Simulation summary

gamma-TaNO, -1.6% isotropic strain within the (001) plane
functional: AM05
cell volume per atom: 13.1 Å³ per atom
expt.: unstrained TaNO (C2/m): volume = 13.51 Å³/atom (diffraction)

CaYPtGa (#38)
functional: DFT (PBEsol)
cell volume per atom: 22.9 Å³ per atom

PdPtB₂ (#119), at a pressure of 4.5 GPa
functional: DFT-LDA
cell volume per atom: 12.8 Å³ per atom

Hf₄CN₃ (#139)
functional: HSE06 hybrid DFT
cell volume per atom: 11.8 Å³ per atom

CdZnSSe (#160)
functional: Stillinger-Weber (force field)
cell volume per atom: 23.8 Å³ per atom

Co₂ZnSi₂ (#127)
functional: MACE-MPA-0 (machine-learned potential)
cell volume per atom: 11.7 Å³ per atom

CaAuF₅ (#2), +1% isotropic strain within the (001) plane
functional: SevenNet-l3i5 (machine-learned potential)
cell volume per atom: 18.5 Å³ per atom

TaCu₂Al (#65)
functional: MACE-MPA-0 (machine-learned potential)
cell volume per atom: 13.8 Å³ per atom